Compound	Symmetry	Case	Method	Remark	Result	experiment
monoclinic CuNbMo<sub>2</sub>Se<sub>6</sub>	#10	-	r²SCAN+rVV10	-	shear modulus G 39 GPa; Young's modulus of elasticity 99 GPa	-
ZrTiNi6	P63/mmc	-	r2SCAN	-	root mean square Fermi velocity 3.70 10⁵ m/s; ω<sub>p</sub> (E ∥ a) 2.43 eV; ω<sub>p</sub> (E ∥ b) 2.43 eV; c-axis plasma frequency 2.47 eV	-
Y2NiSi3	Fmmm	-	r2SCAN	-	total magnetic moment per atom 0.00 μB per atom	-
orthorhombic HfCoGe (101) surface	#62	-	r2SCAN	-	work function Φ 3.74 eV	-
tetragonal Ta<sub>5</sub>Ni<sub>13</sub>Pd<sub>2</sub>	#87	-	r2SCAN	-	theoretical E<sub>gap</sub> 0.00 eV	-
cubic CaCu<sub>7</sub>O<sub>12</sub> (110) surface	#204	-	r2SCAN	-	*H<sub>2</sub>O adsorption energy ΔE from r2SCAN -0.88 eV; *NH<sub>3</sub> adsorption energy ΔE from r2SCAN -1.40 eV; ΔE<sub>ad</sub>(H<sub>2</sub>O) − ΔE<sub>ad</sub>(NH<sub>3</sub>) from DFT with r²SCAN 0.52 eV	-
trigonal HgMo<sub>2</sub>Te<sub>4</sub>	#164	-	the study of doping limits (r²SCAN+rVV10, against HSE06's band edges)	-	n-type doping limit below the conduction band minimum -0.67 eV; p-type dopability limit above the valence band edge 0.24 eV	-
Tl2AgAuHfTe4	Pccm	-	r2SCAN	-	theoretical smallest direct band-gap energy E<sub>g</sub>,dir 1.01 eV	-
CeSiO4	I41/amd	neutral Ce vacancy, Ce-rich	r2SCAN	-	defect formation energy 18.71 eV	-
trigonal SrY<sub>2</sub>Zr<sub>6</sub>N<sub>9</sub>	#162	-	r2SCAN	-	shear modulus G 151 GPa; Young's modulus of elasticity 367 GPa	-
LiLa2YTa2O8F4	P-1	-	r2SCAN	-	bulk modulus B<sub>0</sub> 116 GPa	-
monoclinic BaVO<sub>2</sub>(PO<sub>4</sub>)	#14	(10-2) face	r2SCAN	-	adsorption energy E<sub>ads</sub> of H<sub>2</sub>O on a surface metal or metalloid cation -0.72 eV; adsorption energy E<sub>ads</sub> of NH<sub>3</sub> on a surface metal or metalloid cation -0.70 eV; H<sub>2</sub>O adsorption energy minus NH<sub>3</sub> adsorption energy on a metal/metalloid cation -0.02 eV	-
tetragonal CdS<sub>2</sub>	#113	-	r2SCAN	-	theoretical E<sub>gap</sub> 1.82 eV	-
monoclinic Ni<sub>4</sub>TlPb<sub>4</sub>Bi<sub>8</sub> (102) surface	#6	no spin	r2SCAN	-	surface energy 0.13 J m⁻²	-
orthorhombic ZrWMo (103) surface	#74	-	PBEsol	-	work function Φ 4.04 eV	-
cubic GeS<sub>2</sub> (100) surface	#199	-	r²SCAN+rVV10	-	surface energy 0.38 J m⁻²	-
triclinic SrHf<sub>7</sub>O<sub>15</sub>	#2	-	an estimate of Ce³⁺'s light (PBEsol ΔSCF and a learned potential's force constants, scaled to measurement)	-	estimated photon energy of 5d → 4f emission from trivalent cerium 2.92 eV	-
monoclinic K<sub>4</sub>Zn<sub>2</sub>OS<sub>3</sub>	#8	-	HSE06	-	E<sub>form</sub> -1.20 eV/atom	-
rhombohedral ZnInAsTe	#160	-	r²SCANh	-	theoretical E<sub>gap</sub> 1.08 eV	-
orthorhombic PrNiGe<sub>3</sub> (131) surface	#65	no spin	r2SCAN	-	surface energy 1.05 J m⁻²	-
monoclinic Ga<sub>2</sub>S<sub>3</sub>	-	-	r²SCAN+rVV10	-	mass density 3.65 g/cm^3; formation energy ΔE<sub>cp</sub> relative to the most competing phases -36 meV/atom; cohesive energy per atom 3.87 eV/atom	density 3.7 g/cm³ (monoclinic, 298 K), cohesive energy 3.92 eV per atom (heats of formation)
tetragonal Nb<sub>4</sub>O<sub>5</sub> (001) surface	#87	-	r2SCAN	perhaps lowered by a distortion	surface energy 1.24 J m⁻²	-
tetragonal In<sub>4</sub>Sb<sub>3</sub>Se	#121	-	r²SCAN+rVV10	-	E<sub>form</sub> -0.21 eV/atom	-
orthorhombic AgAl<sub>5</sub>S<sub>8</sub>	#51	-	r²SCAN+rVV10	-	shear modulus G 42 GPa; Young's modulus of elasticity 109 GPa	-
Mn2Co2NiRhSn2	P-4m2	-	r2SCAN	-	mass density 9.28 g/cm^3; formation energy ΔE<sub>cp</sub> relative to the most competing phases -1 meV/atom; cohesive energy per atom 4.36 eV/atom; density of states at the Fermi level 0.20 per eV per atom	-
BeP2	C2/c	-	r2SCAN	-	cell volume per atom 15.8 Å³/atom	-
pyrochlore La<sub>2</sub>Hf<sub>2</sub>O<sub>7</sub>	#227	-	DD-RSH-CAM with spin-orbit coupling	-	theoretical E<sub>gap</sub> 7.12 eV	La2Hf2O7 (Fd-3m): band gap 5.6 eV (film, photoconductivity)
MgSnF6	R-3	-	r2SCAN	-	bulk modulus B<sub>0</sub> 22 GPa	-
tetragonal ZrZnGa<sub>2</sub> (111) surface	#123	-	r2SCAN	-	surface energy 1.30 J m⁻²	-
cubic CaCu<sub>4</sub>Au<sub>3</sub>O<sub>12</sub> (110) surface	#204	-	r2SCAN	-	surface energy 1.04 J m⁻²	-
Ca2AgAsSe	P-6m2	-	the RPA on formation and cohesion (on r²SCAN's orbitals)	-	E<sub>coh</sub> (RPA) 3.53 eV/atom	-
orthorhombic Sc<sub>4</sub>SbAs<sub>3</sub>H	#25	no spin	r²SCAN+rVV10	-	cell volume per atom 19.7 Å³/atom	-